crystal, space group, system, experiment, functional, mean atomic volume [Å3/atom]
Hf5Cd, P4/mmm, -1% uniaxial strain along [100], -, AM05, 21
IrGaO4, I41md, -, -, r2SCAN meta-GGA, 10
Ruddlesden-Popper Ba2ZrO4, I4/mmm, -4.5% biaxial strain in the (001) plane, unstrained Ba2ZrO4 (I4/mmm): volume 17.16 Å³/atom (diffraction), rigid-ion Morse (force field), 16
YInF6, Fm-3m, -, -, r2SCAN meta-GGA, 19
TeSe3O, P1, -1% biaxial strain in the (010) plane, -, r2SCAN meta-GGA, 27
FeNiCo2Ge8, Immm, -, -, HSE06 hybrid DFT, 16
Cu2Al2SeS3, C2, -, -, DFT (PBEsol), 19
MoCuAl, I4mm, -, -, MS1, 14
K3RbSnGeAs4, P1, -, -, HSE06 hybrid DFT, 34
NiAuPb2, P-3m1, -, -, vdW-DF2, 26
Pt2CuAl, P4/mmm, -, -, DFT-LDA, 13
Mg2CdZnO4, I-42m, +0.8% biaxial strain in the (001) plane, -, r2SCAN meta-GGA, 13
NaBiHf2O6, Imm2, -, -, MACE-MPA-0 (machine-learned potential), 13
ZrRu2Sn, Fm-3m, -, -, optPBE-vdW, 17
Al2TeSe4, I4/m, at 0.5 GPa, -, DFT (PBEsol), 25
RbNaCdS2, I-4m2, -, -, rSCAN, 27
Cl, P21/c, at 4.5 GPa, "Cl (Cmce) at ambient pressure: volume 28.86 Å³/atom (113 K, diffraction)", DFT-LDA, 19
SrW2O6, C2/m, -, -, r2SCAN meta-GGA, 14
SnPtS4, P-3m1, at 1 GPa, -, r2SCAN+D3(BJ), 20
Ta2CrCo, I4/mmm, -, -, DFT (PBEsol), 14
CsAgSeF6, P312, -, -, DFT (PBEsol), 21
zinc(II) sulfide, P63mc, at 2.5 GPa, "ZnS (10-layer polytype, P63mc) at ambient pressure: volume 19.76 Å³/atom (diffraction)", Stillinger-Weber (force field), 19
SrCuSeF, P4/nmm, -1% uniaxial strain along [110], unstrained SrCuSeF (P4/nmm): volume 18.25 Å³/atom (diffraction), HSE06 hybrid DFT, 18
ordered CdSe0.2Te0.8, R3m, -1% biaxial strain in the (0001) plane, -, r2SCAN0, 33
Sc2ZrMg, Pmm2, -, -, DFT-LDA, 22
TiNbGe, Ima2, -, -, MACE-MPA-0 (machine-learned potential), 16
hexagonal magnesium diboride, -, -, volume 9.68 Å³/atom (diffraction), DFT (PBEsol), 9
ZrPt2S2Se4, C2/m, -, -, rVV10, 23
Mg3Cd3Zn2O8, P4mm, -, -, HSE06 hybrid DFT, 11
In4GaAlAs6, P3m1, -, -, PET-OMAD-S+D3(BJ) (machine-learned potential), 26
CrIr3, Pm-3m, +3% uniaxial strain along [111], -, vdW-DF, 15
CuCNO, P63mc, -, -, r2SCAN meta-GGA, 12